When Fe2P2O7 [C2/m] is calculated with hybrid DFT (HSE06), the maximum atom-resolved spin moment is 3.726 Bohr magnetons.
When tetragonal VPd₆In [P4/mmm] (under an applied pressure of 5 GPa) is calculated with DFT (r2SCAN), the V/N is 14.8 Å3/atom.
When layered LiCrO2 [R-3m] (spins alternating (10-11) planes) is calculated with DFT (r2SCAN), the magnetic moment is 0.00 μB per atom.
When orthorhombic BaSrRhH₅ [Imm2] is calculated with vdW-DF-cx, the theoretical band gap is 0.54 eV.
When trigonal SnSe₂ [P3̄m1] (lattice parameters set to SnS₂ values) is calculated with DFT (r2SCAN), the theoretical band gap is 0.66 eV. In experiments on SnSe2 (P-3m1), the band gap is 1.0 eV (n-type).
We ran hybrid DFT (HSE06) on tetragonal Ag₂CuSnS₄ [I4̄2m] and found that its theoretical band gap is 0.00 eV.
When C4H3Cl2NS [P21/c] (at 3 GPa) is calculated with r²SCAN+D3(BJ), the V/N is 12.2 Å3/atom. Measurements on C4H3Cl2NS (P21/c) at ambient pressure find a volume of 15.05 Å³/atom (293 K, diffraction).
When rhombohedral AlGa₃O₆ [R3] ((0001)-plane biaxial strain: +1%) is calculated with DFT (PBEsol), the CBM effective mass is 0.26 m_0.